DFT results

Formula  Space group  Case  Theory  Result  expt.
Al2PAs  P3m1  at 0.5 GPa  PBE  unit cell dimension a 3.955 Å; c 13.00 Å; theoretical density 3.015 g/cm3; mean nearest-neighbor separation 2.412 Å; shortest P nearest-neighbour distance 2.388 Å; first-shell P bond distance (max.) 2.407 Å  -
CsGaS2-mC16  C2/c  +1.2% biaxial strain in the (001) plane  PBE  unit cell dimension a 7.825 Å; length of lattice vector b 12.54 Å; c 6.001 Å; theoretical density 3.284 g/cm3; mean nearest-neighbor separation 2.681 Å; shortest Ga nearest-neighbour distance 2.325 Å  CsGaS2 (C2/c): a = 10.622, b = 10.616, c = 16.17 Å (powder, X-ray diffraction, on the paper's own axes)
TiSi3C4  P3m1, #156  -  PBEsol  unit cell dimension a 3.135 Å; c 10.31 Å; theoretical density 3.410 g/cm3; mean nearest-neighbor separation 1.901 Å  -
Sr2HfTiO6  P4/mmm  at 15 GPa  PBE  unit cell dimension a 3.960 Å; c 7.852 Å; theoretical density 6.711 g/cm3; mean nearest-neighbor separation 2.100 Å; shortest Hf nearest-neighbour distance 1.980 Å; first-shell Hf bond distance (max.) 2.042 Å  -
ZrVN2  P4/mmm  +1.5% uniaxial strain along [110]  PBEsol  unit cell dimension a 3.102 Å; c 4.354 Å; theoretical density 6.748 g/cm3; mean nearest-neighbor separation 2.174 Å; shortest V nearest-neighbour distance 2.174 Å; first-shell V bond distance (max.) 2.213 Å  -
MgPb2S2Se  Immm, #71  -  PBE  unit cell dimension a 4.070 Å; length of lattice vector b 5.889 Å; c 12.50 Å; theoretical density 6.450 g/cm3; mean nearest-neighbor separation 2.828 Å; shortest Mg nearest-neighbour distance 2.692 Å  -
h-boron nitride  -  biaxial ε_∥ = +1.5%, (0001) plane  rev-vdW-DF2  unit cell dimension a 2.548 Å; c 6.564 Å; theoretical density 2.234 g/cm3; mean nearest-neighbor separation 1.471 Å; shortest B nearest-neighbour distance 1.471 Å; first-shell B bond distance (max.) 1.471 Å  unstrained BN (hexagonal, P63/mmc): a = 2.5, c = 6.65 Å, density 2.3 g/cm³
Ru3Ir  Pmm2, #25  biaxial ε_∥ = +1.5%, (010) plane  r2SCAN  unit cell dimension a 2.756 Å; length of lattice vector b 4.258 Å; c 4.780 Å; theoretical density 14.67 g/cm3; mean nearest-neighbor separation 2.655 Å; shortest Ir nearest-neighbour distance 2.661 Å  -